crystal & space group & case & theory & remark & theoretical band-gap energy [eV] & measured \\
\hline
LaTeO$_3$F & P-1 & - & hybrid DFT (HSE06) & - & 5.1 & - \\
MgTiRhAl & F-43m & - & MS1 & - & 0.7 & - \\
As$_3$GaN$_4$ & P3m1 & - & hybrid DFT (HSE06) & - & 0.0 & - \\
HfRuCoSi & F-43m & - & OFR2 & - & 0.0 & - \\
LuSi$_2$TaO$_8$ & I-4m2 & on the lattice of LaSi2TaO8 & DFT-PBEsol & - & 3.2 & - \\
MnCr$_2$Te$_4$ & P-1 & - & PBEsol+DMFT & - & 0.0 & - \\
Ga$_4$AlNAs$_4$ & R3m & - & DFT (r2SCAN) & - & 0.0 & - \\
CaMgBiI & R-3m & - & LAK & - & 1.6 & - \\
Y$_2$MnRu$_3$Si$_4$ & C222 & - & r²SCAN+rVV10 & - & 0.0 & - \\
Pt$_4$AgTiCu$_4$ & Pmmm & -4.5% biaxial strain in the (100) plane, other dimensions held & DFT (LDA) & - & 0.0 & - \\
Mg$_2$PtCu & I4/mmm & on the lattice of Mg2PtPd & HSE12s & - & 0.0 & - \\
InAl$_3$P$_2$Sb$_2$ & Cm & +1% biaxial strain in the (001) plane & RS-DDH & - & 1.5 & - \\
BeCd$_3$S$_4$ & P-43m & - & DFT (r2SCAN) & - & 2.2 & - \\
Y$_2$Pt$_3$PdSi$_2$ & P3m1 & on the lattice of Y2Pt3PdGa2 & rev-vdW-DF2 & - & 0.0 & - \\
TlTeS & P1 & +2.25% biaxial strain in the (001) plane, other dimensions held & DFT (r2SCAN) & - & 1.3 & - \\
Mg5SSeTe3 & R3m & - & HISS & - & 3.0 & - \\
Ca$_2$V$_2$O$_7$ & C2/m & - & DFT (LDA) & - & 3.2 & Ca2V2O7 (P-1): band gap 2.67 eV (powder, UV-visible absorption edge) \\
AuAlSe$_2$ & I-42d & - & DD-r²SCANH & - & 1.3 & - \\
IF & Cmcm & - & DSH & - & 3.1 & - \\
KLi2P & Pmmn & - & hybrid DFT (HSE06) & - & 1.7 & - \\
GaAlWO$_6$ & P-31c & - & hybrid DFT (HSE06) & - & 3.7 & - \\
TaTi$_3$Mo$_4$ & Pmm2 & - & hybrid DFT (HSE06) & - & 0.0 & - \\
W$_3$V & Fm-3m & - & SOGGA & - & 0.0 & - \\
ZrIrAuIn & F-43m & - & DFT (LDA) & - & 0.0 & - \\
Hg$_2$Mg$_3$S$_2$Te$_3$ & R3m & - & hybrid DFT (HSE06) & - & 0.4 & - \\
Ti2PtS2Se4 & P3m1 & on the lattice of Sn2PtS2Se4 & hybrid DFT (HSE06) & doubtful & 0.3 & - \\
BaCaAs2 & P-6m2 & - & DFT-PBEsol & - & 0.0 & - \\
Mn2GaGe & I4mm & - & DFT-PBEsol & - & 0.0 & - \\
SrAg$_3$Ga$_2$ & P6/mmm & on the lattice of SrPt3Ga2 & DFT-PBEsol & - & 0.0 & - \\
Mg$_2$CdZnO$_4$ & I-42m & - & PBE0-1/3 & - & 4.4 & - \\
In$_2$O$_2$ClBr & Pmm2 & - & HSE06+D3(BJ) & - & 3.5 & - \\
GaAl$_3$N$_4$ & P-43m & -0.75% biaxial strain in the (001) plane & RS-DDH & - & 5.0 & Al0.75Ga0.25N (alloy, wurtzite, P63mc): band gap 5.25 eV (film, 300 K, deep-UV photoluminescence) \\